DFT results

hexagonal Y3Cu4Ge2 (#189) was studied in r²SCAN, where its volume equals 18.3 Å³/atom.

tetragonal CsCl2F (#123) was studied in r2SCAN+rVV10, where its volume equals 29.5 Å³/atom.

Within r²SCAN, orthorhombic Mn2FeSn3 (#65) is found to have a volume of 19.4 Å³/atom.

tetragonal La6FeNiIn2 (#107) was studied in r²SCAN, where its volume equals 30.2 Å³/atom.

Within r²SCAN, cubic ZrOSe (#198) is found to have a volume of 16.6 Å³/atom.

orthorhombic LiBaYS3 (#63) was studied in r²SCAN, where its volume equals 23.7 Å³/atom.

tetragonal Rb5PtO2Se (#123) was studied in r2SCAN+rVV10, where its volume equals 31.3 Å³/atom.

Within r²SCAN, Ca2RhN2 (C2/m) is found to have a volume of 15.8 Å³/atom.

YbCu2Mo3O12 (P21/m) was studied in r2SCAN+U, where its volume equals 13.5 Å³/atom. When it is measured, the volume is 13.51 Å³/atom (diffraction).

Within r2SCAN+rVV10, Sr3AlP3 (Cmce) is found to have a volume of 26.5 Å³/atom.

Within r2SCAN+rVV10, K2TlCdBr6 (P21/c) is found to have a volume of 32.1 Å³/atom.

orthorhombic Nd2Rh3Ge5 (#72) was studied in r²SCAN, where its volume equals 18.3 Å³/atom. Experiment gives Nd2Rh3Ge5 (C2/c) a volume of 18.14 Å³/atom (diffraction).

Within r²SCAN, orthorhombic In3O2F5 (#62) is found to have a volume of 11.7 Å³/atom.

Within r²SCAN, tetragonal Ca4Ga2N (#141) is found to have a volume of 23.0 Å³/atom.

Within r²SCAN, tetragonal ScNi5Sb (#123) is found to have a volume of 13.8 Å³/atom.

cubic HfNbMo2 (#225) was studied in r²SCAN, where its volume equals 17.3 Å³/atom.

orthorhombic Ta2RhAu (#47) was studied in r²SCAN, where its volume equals 16.3 Å³/atom.

Within r²SCAN, trigonal RbKOsF6 (#149) is found to have a volume of 20.3 Å³/atom.

Within r²SCAN, orthorhombic MgTiB4 (#71) is found to have a volume of 9.0 Å³/atom.

Within r2SCAN+rVV10, tetragonal Cs5HAt4 (#79) is found to have a volume of 54.6 Å³/atom.

hexagonal Cu3Si (tricopper silicide) (#194) was studied in r²SCAN, where its volume equals 11.6 Å³/atom.

Within r2SCAN+U+rVV10, monoclinic CsNiVBr6 (#5) is found to have a volume of 33.9 Å³/atom.

Within r²SCAN, LiRh2Ga (Fm-3m) is found to have a volume of 12.8 Å³/atom.

orthorhombic Sc8In2Ga (#71) was studied in r²SCAN, where its volume equals 23.1 Å³/atom.

Within r²SCAN, orthorhombic CsLiNpO3 (#63) is found to have a volume of 17.4 Å³/atom.

hexagonal Ta5Al4 (#193) was studied in r²SCAN, where its volume equals 16.7 Å³/atom.

triclinic C5H7N3OS (#2) was studied in r2SCAN+rVV10, where its volume equals 9.6 Å³/atom. Experiment gives it a volume of 10.35 Å³/atom (293 K, diffraction).

monoclinic Y3Rh7P4 (#12) was studied in r²SCAN, where its volume equals 15.7 Å³/atom.

Within r²SCAN, ScNbFeRu (P4mm) is found to have a volume of 15.5 Å³/atom.

Within r2SCAN+rVV10, orthorhombic ordered CsK0.5Na0.5S (#72) is found to have a volume of 32.3 Å³/atom.

Within r²SCAN, DyMn2Ge2 (I4/mmm) is found to have a volume of 18.0 Å³/atom.

Within r2SCAN+U, CoMn4O8 (C2/m) is found to have a volume of 11.3 Å³/atom.